Calculated properties

We ran r2SCAN on Hf2ZrTiO8 in I-42m and found that its volume is 10.9 Å³ per atom.
When Co10TiCa in P6/mmm, #191 is calculated with PET-OMat-S (machine-learned potential), the volume is 13.1 Å³ per atom.
When GeMo3C3Sn in P3m1 is calculated with PET-OMat-S (machine-learned potential), the volume is 15.7 Å³ per atom.
When L21 Co2FeSi (+0.5% biaxial strain parallel to (001)) is calculated with MACE-MPA-0 (machine-learned potential), the volume is 11.1 Å³ per atom.
When CuCo in P3m1, #156 (+1.5% biaxial strain parallel to (0001)) is calculated with MEAM (force field), the volume is 11.7 Å³ per atom.
We ran PBEsol on FeCu6GeS8 in F-43m, #216 and found that its volume is 17.4 Å³ per atom.
When ZnRb4PAs in R3m, #160 is calculated with PBEsol, the volume is 38.4 Å³ per atom.
We ran LDA on InB3N4 in P-6m2, #187 and found that its volume is 11.5 Å³ per atom.
When Zn4MgS3Se2 in R3m, #160 is calculated with PET-MAD-S 1.6+D3(BJ) (machine-learned potential), the volume is 21.1 Å³ per atom.
When cubic BAs in F-43m, #216 is calculated with WC, the volume is 13.7 Å³ per atom. When it is measured, the volume is 13.63 Å³/atom (diffraction).
We ran PBE+D3(BJ) on 1T-HfSe2 in P-3m1 and found that its volume is 24.2 Å³ per atom.
We ran PET-OMAD-S (machine-learned potential) on Cd2STe in P3m1, #156 and found that its volume is 29.3 Å³ per atom.
We ran rev-vdW-DF2 on MoReS4 in P-6m2, #187 and found that its volume is 17.6 Å³ per atom.
When InB2Sb3 in Fmm2 is calculated with LDA, the volume is 20.9 Å³ per atom.
When YBaPI2 in P-6m2 (at 6 GPa) is calculated with LDA, the volume is 34.9 Å³ per atom.
When Ta3As5 in Pmmm (at 8 GPa) is calculated with PBE, the volume is 16.4 Å³ per atom.